Formula	Symmetry	System	Method	Result	experiment
rhombohedral lutetium sesquioxide (Lu2O3)	R-3c	NSP calculation	HSE	computed least direct gap 5.87 eV; density 9.63 g/cm³	Lu2O3 (Ia-3): band gap 5.5 eV; Lu2O3 (cubic, Ia-3): density 9.41 g/cm³ (298 K)
tetragonal V2SI2	I4mm	-	r2SCAN+rVV10	computed least direct gap 1.24 eV	-
tetragonal cadmium diphosphide (CdP2)	I4122	-	HSE	computed least direct gap 2.18 eV	CdP2 (P43212): band gap 2.02 eV (single crystal, 293 K)
orthorhombic sodium aluminum dioxide (NaAlO2)	Pna21	-	GGA-PBE	computed least direct gap 3.87 eV	-
cubic NiMoF6	Fm-3m	-	r²SCAN	computed least direct gap 0.61 eV	-
ScI3	P63/mmc	-	HSE06+D3	computed least direct gap 2.05 eV; density 4.27 g/cm³; energy above competing phases 159 meV/atom	ScI3 (R-3): density 4.7 g/cm³
orthorhombic titanium nitride fluoride (TiNF)	Imma	-	HSE	computed least direct gap 2.35 eV; density 3.56 g/cm³	-
tetragonal Mn2O(SO4)	I41/amd	-	r2SCAN+U	computed least direct gap 3.28 eV	-
tetragonal lithium aluminium oxide (LiAlO2)	I-42d	-	r²SCAN	computed least direct gap 6.11 eV	-
tetragonal ordered Cs0.5Rb0.5NaO	P4/nmm	-	HSE	computed least direct gap 3.49 eV	-
cubic cobalt zirconium hexafluoride	-	-	r²SCAN	computed least direct gap 1.93 eV	-
Si3H8O(OH)2	P1	-	HSE	computed least direct gap 7.01 eV	-
La2CuSbS5	Ima2	-	HSE	computed least direct gap 2.22 eV	band gap 2.06 eV
orthorhombic Li2ZrSe2S	Immm	-	HSE	computed least direct gap 1.74 eV; density 4.18 g/cm³; energy above competing phases 27 meV/atom	-
hexagonal CaZrO2	P63/mmc	-	r2SCANh	computed least direct gap 1.57 eV; density 5.42 g/cm³; energy above competing phases 110 meV/atom	-
orthorhombic cobalt(III) oxyhydroxide (CoO2H)	Pnnm	-	GGA-PBEsol	computed least direct gap 0.83 eV	-